Formula & Space group & System & observed & Method & Atomic volume [Å³/atom] \\
\hline
orthorhombic caesium arsenate & Imm2 & - & Cs3AsO4 (Pnma): volume = 23.30 Å³/atom (diffraction) & r2SCAN & 23.9 \\
1T-tantalum disulphide & P$\bar{3}$m1 & - & TaS2 (Fmm2): volume = 35.06 Å³/atom (diffraction) & r2SCAN & 20.4 \\
VAsP & C2/m & - & - & r2SCAN & 15.0 \\
trigonal Re$_5$C$_2$ & P$\bar{3}$m1 & without spin polarization & - & r2SCAN & 12.1 \\
orthorhombic AlLiP$_2$S$_6$ & Fdd2 & - & - & r2SCAN & 21.9 \\
tetragonal Hg$_4$Pd$_2$MgNa$_3$ & P4/mbm & - & - & PBEsol & 21.3 \\
cubic GaZn$_3$ & Pm$\bar{3}$m & - & - & PBEsol & 14.9 \\
orthorhombic CuMgSb & Pnma & without spin polarization & CuMgSb (F-43m): volume = 19.55 Å³/atom (diffraction) & r²SCAN+rVV10 & 19.3 \\
CaAgSb & P-62m & - & CaAgSb (Pnma): volume = 24.75 Å³/atom (diffraction) & r2SCAN & 24.8 \\
rhombohedral NO$_2$H$_3$F$_4$ & R3 & - & - & r²SCAN+D4 & 12.5 \\
orthorhombic N$_2$H$_8$CuBr$_3$ & Pnma & - & - & r²SCAN+rVV10 & 13.3 \\
tetragonal NiLiF$_2$ & I4$_1$/amd & - & - & r²SCAN+U & 10.1 \\
rhombohedral diantimony triselenide & - & - & Sb2Se3 (Pnma): volume = 27.09 Å³/atom (diffraction) & r²SCAN+D4 & 27.4 \\
cubic ordered CsMg$_{0.5}$Hg$_{0.5}$Br$_3$ & Fm$\bar{3}$m & - & - & r2SCAN & 33.2 \\
tetragonal Tl$_2$YbBa$_2$H$_2$ & I4/mmm & - & - & r2SCAN & 27.5 \\
TaOsSb & Pnma & - & - & r2SCAN & 18.3 \\